Simulation summary

1. Zr3Al3C5 (space group P63/mmc), pH: 7: a Pourbaix diagram (r2SCAN, with tabulated energies of ions and oxides) Gibbs free energy relative to the stable Pourbaix phases at 0 V and pH 7 2.40 eV atom⁻¹, fraction of non-O, non-H atoms dissolved or released as gas at pH 7 and 0 V 46 %, volume of O-bearing solid corrosion products normalized to the volume of material consumed (pH 7, 0 V) 1.8
2. Ca3Cu4Sn4 (space group Immm), (013) surface: r2SCAN vacuum work function 3.11 eV
3. Ca3HfSi2O9 (space group P21/c): an estimate of Ce³⁺'s light (r2SCAN+U ΔSCF and a learned potential's force constants, scaled to measurement) estimated photon energy of 5d → 4f emission from trivalent cerium 3.10 eV
4. CuNiPdO4 (space group P4122): r2SCAN magnetic moment per atom 0.14 μ_B/atom
5. Ba2ZnP2 (space group Ibam): G0W0 with spin-orbit coupling calculated E_gap 1.42 eV
6. Cs2MnF6 (space group Fm-3m): r2SCAN+U compression modulus 19 GPa
7. LuCuO3 (space group Pnma): r2SCAN ρ 8.80 g cm⁻³, decomposition energy (negative if stable) 47 meV per atom, cohesive energy of the solid 5.59 eV atom⁻¹
8. GaAlP2 (space group P-4m2): r2SCAN+rVV10 magnetic moment per atom 0.00 μ_B/atom
9. Ba7TiTa8O16N8 (space group Pm): r2SCAN maximum on-site magnetic moment 1.05 μ_B, magnetization 0.00 T, lowest energy among non-FM spin configurations, referenced to FM -9 meV per magnetic atom
10. Ba2Bi2O5 (space group P21/c), (100) surface: the study of adsorption in HSE06 (starting from r2SCAN's structures) NH3 adsorption energy (HSE06) -0.37 eV
11. BaZnSb2 (space group P4/nmm), (101) surface: r2SCAN+rVV10 ionization potential 4.31 eV
12. fergusonite HoNbO4, (010) surface: r2SCAN surface energy 0.84 J/m2